Al<sub>6</sub>N<sub>5</sub>As (space group R3, #146) (+1% biaxial strain in (0001), no Poisson relaxation) was studied in AM05, where its computed band gap equals 2.04 eV.
Within MS2, PdCo (space group Pmma, #51) (-1.5% (001) biaxial strain) is found to have a density of states within about 0.2 eV of the Fermi level of 0.617 states/eV per atom, a mean Fermi velocity of 4.178 10⁵ m/s, a spin polarisation near the Fermi level of -56.30 % and a largest spin moment on one atom of 2.015 μB. Measurements on unstrained PdCo (phase not stated) find an ordered moment of 2 μB (for Co, neutron diffraction).
FeRh<sub>4</sub>La<sub>2</sub>As<sub>3</sub> (space group P-4m2, #115) was studied in r²SCAN, where its bulk modulus equals 145 GPa.
Within PET-OMat-S (machine-learned potential), Lu<sub>3</sub>S<sub>4</sub> (space group C2/m, #12) is found to have a shear modulus (Hill average) of 39.65 GPa, a Young's modulus (Hill average) of 97.36 GPa, a Poisson's ratio (Hill average) of 0.228, a longitudinal speed of sound in a polycrystal of 4.053 km/s, a transverse speed of sound in a polycrystal of 2.406 km/s and an elastic Debye temperature of 280.5 K.
Within GGA-PBEsol, InNi<sub>8</sub>Ca<sub>3</sub> (space group R3m, #160) is found to have a density of states within about 0.4 eV of the Fermi level of 0.863 states/eV per atom.
Within TM, rock-salt TiC (under uniaxial strain of +1% in the [110] direction) is found to have a volume of 10.2 Å³/atom. When unstrained TiC (Fm-3m) is measured, the volume is 10.13 Å³/atom (diffraction).
Within evGW0@PBEsol, GeH<sub>4</sub> (space group P2<sub>1</sub>2<sub>1</sub>2<sub>1</sub>, #19) is found to have a computed smallest direct gap of 9.167 eV.
Within GGA-PBEsol, Sr2TiOsO6 (space group Fm-3m) is found to have a bulk modulus of 199 GPa.
Within PET-OMat-S (machine-learned potential), Ni<sub>2</sub>Ru<sub>6</sub>Sc<sub>3</sub>Mg (space group R3m, #160) (remark: without LO-TO splitting) is found to have a highest zone-center phonon frequency of 315 cm-1.
Within EAM (force field), CuPt<sub>5</sub> (space group P-6m2, #187) is found to have a volume of 14.4 Å³/atom.
SnInAu<sub>6</sub> (space group Cmmm, #65) was studied in optB88-vdW, where its computed band gap equals 0.00 eV.
Ta<sub>2</sub>LiNaO<sub>6</sub> (space group R3, #146) (R3 atomic arrangement with 46% mixed pairs) was studied in SG4, where its volume equals 12.1 Å³/atom.
Within r²SCAN, Ir<sub>4</sub>FeLa<sub>2</sub>Ge<sub>3</sub> (space group P-4m2, #115) (remark: not the ground state) is found to have a density of states within about 0.2 eV of the Fermi level of 0.624 states/eV per atom, a spin polarisation near the Fermi level of -28.67 %, a shear modulus (Hill average) of 56.92 GPa, a Young's modulus (Hill average) of 152.7 GPa, an elastic constant C11 of 226.4 GPa and an elastic constant C12 of 126.8 GPa.
NaUO4 (space group R-3m) (+3.6% biaxial strain in the (0001) plane) was studied in r²SCAN, where its lowest optical phonon at the zone centre (negative if imaginary) equals 113.9 cm⁻¹.
Within rSCAN, InPd<sub>3</sub>Mg<sub>4</sub> (space group P4/mmm, #123) (under uniaxial strain of -1.2% in the [001] direction) is found to have a density of states within about 0.2 eV of the Fermi level of 0.322 states/eV per atom.
Ba2AgCuTe2F2 (space group P-4m2) was studied in rSCAN, where its mean electron effective mass equals 0.33 m_e.
Within MACE-MPA-0 (machine-learned potential), Co<sub>4</sub>NbSc (space group F-43m, #216) is found to have a bulk modulus of 170 GPa.
Nb<sub>3</sub>TaC<sub>2</sub>N<sub>2</sub> (space group P3m1, #156) was studied in GGA-PBEsol, where its density of states within about 0.2 eV of the Fermi level equals 0.497 states/eV per atom.
Within GGA-PBEsol, In<sub>3</sub>Sr<sub>7</sub>O<sub>2</sub> (space group Cmmm, #65) (under uniaxial strain of -1% in the [100] direction) is found to have a density of states within about 0.4 eV of the Fermi level of 0.467 states/eV per atom, an energy relative to the unstrained cell of 0.501 meV/atom and a uniaxial stress, positive in tension of -0.536 GPa.
CaScAgTe3 (space group Cmcm, orthorhombic) was studied in PET-OMAD-S (machine-learned potential), where its shear modulus (Hill average) equals 13.41 GPa, its Young's modulus (Hill average) equals 36.37 GPa, its Poisson's ratio (Hill average) equals 0.356, its longitudinal speed of sound in a polycrystal equals 3.169 km/s, its transverse speed of sound in a polycrystal equals 1.497 km/s and its elastic Debye temperature equals 167.9 K.
Within GGA-PBEsol, Co2NiPd (space group P4/nmm) is found to have a computed band gap of 0.00 eV.
Within r²SCAN, CrIBr<sub>2</sub> (space group C2, #5) (AFM, alternating (100) planes) is found to have a largest spin moment on one atom of 2.973 μB.
Pt<sub>3</sub>TcO<sub>6</sub> (space group Cmmm, #65) (+1.5% (010) biaxial strain) was studied in HSE, where its volume equals 11.3 Å³/atom.
Within GGA-PBEsol, Sn<sub>5</sub>STe<sub>4</sub> (space group Imm2, #44) (-1.5% (100) biaxial strain) is found to have a volume of 29.5 Å³/atom.